Computed values

Calculations on CdZnS2 [P3m1] with LDA yield a calculated band gap of 1.09 eV.
With HSE06@PBE, we obtain for LaGe2TaO8 [#119] a calculated smallest valence-to-conduction band gap at the same k-point of 4.908 eV.
Calculations on WZ gallium(III) arsenide (under biaxial strain of -2.4% in the (0001) plane) with r2SCAN yield an elastic strain energy of 15.30 meV per atom and an avg. in-plane stress (+ = tension) of -4.683 GPa.
Calculations on VTi2WO8 [#12] with PBE yield a net magnetic moment μ of 0.23 μB/atom.
Calculations on HfSiN2O [#9] with MACE-MPA-0+D3(BJ) (machine-learned potential) yield a formation energy from the elements of -1.93 eV per atom.
Calculations on Al3P2N [#36] with PBEsol yield a lowest zone-center optical phonon frequency (negative if imaginary) of 117.0 cm-1, an orientationally averaged electronic relative permittivity εr,∞ of 8.140 and a zero-frequency electronic refractive index (directional average) of 2.853.
Calculations on Pd2Se3S [#4] (under biaxial strain of +1.5% in the (001) plane) with rev-vdW-DF2 yield an electronic DOS in a window of about ±0.4 eV centered on the Fermi energy of 0.356 states/eV per atom and an avg. in-plane stress (+ = tension) of 1.302 GPa.
Calculations on SrRuO3 [Imma] (+1.5% biaxial strain in the (001) plane) with PBE yield a net magnetic moment μ of 0.39 μB/atom. When unstrained SrRuO3 (orthorhombic distorted perovskite (GdFeO3 type), Pnma) is measured, the saturation moment per atom is 0.28 μB (high-field magnetization).